DFT results

With EAM (force field), we obtain for Cu3Al4 [R3m] an elastic constant C44 of 49.55 GPa, a Poisson's ratio (Hill average) of 0.337, a longitudinal speed of sound in a polycrystal of 6.370 km/s, a transverse speed of sound in a polycrystal of 3.161 km/s and an elastic Debye temperature of 442.1 K.
With HSE06, we obtain for As substituting for Sn in La5Sn2O12 [C2/m] (1 in 4) (remark: doubtful: it includes the strain energy of another functional's geometry) a substitution energy of -1.8 eV.
Calculations on Si substituting for Sn (next to 2 Ge and 2 Sn) in Sn2Ge3 [C2] (1 in 12) with GGA-PBEsol yield a density of states within about 0.4 eV of the Fermi level of 0.062 states/eV per atom.
With r²SCAN, we obtain for a (1 0 1)-oriented SrRhGa surface [P4/nmm] (15.0 Å film) a density of states within about 0.2 eV of the Fermi level of 0.512 states/eV per atom.
Calculations on chalcopyrite BeSiN2 with r²SCAN yield a volume of 8 Å³/atom. Measurements on BeSiN2 (Pna21) find a volume of 8.36 Å³/atom (diffraction).
With PBEsol+SOC, we obtain for TbHg [Pm-3m] a net moment of 2.9 μB/atom.
With GGA-PBEsol, we obtain for a (0 0 1)-oriented La2NiS surface [Cmcm] (8.2 Å film) a density of states within about 0.2 eV of the Fermi level of 0.639 states/eV per atom.
Calculations on a neutral P vacancy (4-fold site) in Sr2ScPd7P3 [I-4m2] (26-atom cell, from the pure elements) with GGA-PBEsol yield a defect formation energy of 3.0 eV.